Task: estimate the r2SCAN meta-GGA result for Cs4MnCu3F12 (Im-3m).
Answer: maximum spin magnetic moment on a single atom 4.350 μB

Task: estimate the r2SCAN meta-GGA result for RbNiCl3 (P63/mmc) (under biaxial strain of -2.25% in the (0001) plane, other dimensions fixed).
Answer: maximum spin magnetic moment on a single atom 1.592 μB, ΔE vs. the undeformed cell 4.326 meV/atom and mean in-plane stress σ∥ (positive = tensile) -1.337 GPa
Experimentally, unstrained RbNiCl3 (P63/mmc) has an ordered moment of 1.3 μB (for Ni, extrapolated to 0 K, neutron diffraction).

Q: What does DFT (PBE) give for VAl3O6 (R3) (-1% biaxial strain parallel to (0001))?
A: The maximum spin magnetic moment on a single atom is 1.485 μB, the ΔE vs. the undeformed cell is 2.825 meV/atom and the mean in-plane stress σ∥ (positive = tensile) is -4.916 GPa.

Q: What does DFT (PBE) give for LaCr2Tl2Al8 (Cmcm)?
A: The maximum spin magnetic moment on a single atom is 2.300 μB.

Q: What does PW91 give for KLiMnS2 (I-4m2) (remark: not the ground state)?
A: The maximum spin magnetic moment on a single atom is 4.275 μB.

Task: estimate the DFT (PBE) result for YTiAl2O6 (I-42m) (at the lattice parameters of YLuAl2O6).
Answer: maximum spin magnetic moment on a single atom 0.876 μB

Q: What does DFT (PBE) give for RbMnSb (P4/nmm) (+3% biaxial strain parallel to (001))?
A: The maximum spin magnetic moment on a single atom is 3.752 μB.
Measurements on unstrained RbMnSb (P4/nmm) find an ordered moment of 4.22 μB (powder, for Mn, 9.9 K, neutron diffraction).

Task: estimate the PW91 result for KCrSe2 (R-3m) (+1% biaxial strain parallel to (0001)).
Answer: maximum spin magnetic moment on a single atom 3.132 μB

Task: estimate the DFT (PBEsol) result for Y2MnFeO6 (P-6m2) (at 8 GPa) (remark: not the ground state).
Answer: maximum spin magnetic moment on a single atom 3.043 μB

Task: estimate the HSE06 hybrid DFT result for BaMn2As2 (I4/mmm).
Answer: maximum spin magnetic moment on a single atom 3.940 μB
Measurements on BaMn2As2 (I4/mmm) find an ordered moment of 3.9 μB (ThCr2Si2 type, for Mn).

Q: What does HSE06 hybrid DFT give for a nanosheet of CdMnCl4?
A: The maximum spin magnetic moment on a single atom is 4.557 μB.

Q: What does DFT (PBE) give for CuCr2O4 (Fd-3m)?
A: The maximum spin magnetic moment on a single atom is 2.619 μB.
Experimentally, CuCr2O4 (Fddd) has an ordered moment of 2.61 μB (for Cr, 2 K, neutron powder diffraction).

Task: estimate the r2SCAN meta-GGA result for KCr11O17 (R3m).
Answer: maximum spin magnetic moment on a single atom 3.380 μB

Task: estimate the PBE+U result for Rb2Cr4O7 (Cm).
Answer: maximum spin magnetic moment on a single atom 3.070 μB

Q: What does PBE+U give for Li3Mn8O16 (P-4m2)?
A: The maximum spin magnetic moment on a single atom is 3.730 μB.

Q: What does r2SCAN meta-GGA give for CsTiCl3 (P63/mmc) (remark: doubtful)?
A: The maximum spin magnetic moment on a single atom is 1.492 μB.

Q: What does r2SCAN meta-GGA give for cubic LaFeO3 (Pm-3m) (under an applied pressure of 2.5 GPa) (remark: doubtful)?
A: The maximum spin magnetic moment on a single atom is 3.562 μB.
Experiment gives LaFeO3 (orthorhombic perovskite, Pnma) at ambient pressure an ordered moment of 3.9 μB (for Fe).

Q: What does DFT (PBEsol) give for a nanosheet of NiClI?
A: The maximum spin magnetic moment on a single atom is 1.263 μB.

Q: What does r2SCAN+rVV10 give for Mn3O4 (Fd-3m) (at 8 GPa)?
A: The maximum spin magnetic moment on a single atom is 4.158 μB.
In the lab, Mn3O4 (hausmannite, I41/amd) at ambient pressure shows an ordered moment of 3.78 μB (for Mn, 29 K, tetrahedral A site).

Q: What does PBE+U give for GdInO3 (P63cm)?
A: The maximum spin magnetic moment on a single atom is 6.840 μB.

Task: estimate the PW91 result for pyrophanite (MnTiO3) (R-3).
Answer: maximum spin magnetic moment on a single atom 4.213 μB
In experiments on MnTiO3 (R-3), the ordered moment is 4.529 μB (for Mn, 5 K, neutron powder diffraction).

Task: estimate the PBE+U result for NaFeVF6 (P321).
Answer: maximum spin magnetic moment on a single atom 3.790 μB

Task: estimate the r2SCAN meta-GGA result for GdGa3B3 (R3m).
Answer: maximum spin magnetic moment on a single atom 6.780 μB

Task: estimate the PBE+U result for K2MnO3 (Cmcm).
Answer: maximum spin magnetic moment on a single atom 2.980 μB

Task: estimate the DFT (PBEsol) result for KTlCr2F6 (Fm-3m) (+1% biaxial strain parallel to (001)).
Answer: maximum spin magnetic moment on a single atom 3.691 μB, ΔE vs. the undeformed cell 0.871 meV/atom and mean in-plane stress σ∥ (positive = tensile) 1.357 GPa

Q: What does PBE+U give for Cs2NaVO4 (P21/m)?
A: The maximum spin magnetic moment on a single atom is 0.000 μB.

Q: What does r2SCAN meta-GGA give for MgCrFe4O8 (Imm2)?
A: The maximum spin magnetic moment on a single atom is 4.080 μB.

Task: estimate the DFT (PBEsol) result for MnCr2S4 (C2/m) (+2.4% [010] uniaxial strain).
Answer: maximum spin magnetic moment on a single atom 3.634 μB, ΔE vs. the undeformed cell 3.125 meV/atom and uniaxial tensile stress (negative in compression) 2.846 GPa
In the lab, unstrained MnCr2S4 (Fd-3m) shows an ordered moment of 4.7 μB (for Mn, at 4.2 K, by neutron diffraction).

Task: estimate the PBE+U result for SrCa2Mn2O6 (I4/mmm).
Answer: maximum spin magnetic moment on a single atom 3.610 μB

Q: What does WC give for NbMoV2Se8 (Pmmm) (remark: doubtful)?
A: The maximum spin magnetic moment on a single atom is 0.780 μB.

Q: What does PBE+U give for GdNi6As4 (P-6m2)?
A: The maximum spin magnetic moment on a single atom is 6.890 μB.

Q: What does DFT (PBE) give for HfTi2VO8 (Pmmm) (+2% [001] uniaxial strain)?
A: The maximum spin magnetic moment on a single atom is 0.993 μB, the ΔE vs. the undeformed cell is 4.675 meV/atom and the uniaxial tensile stress (negative in compression) is 6.663 GPa.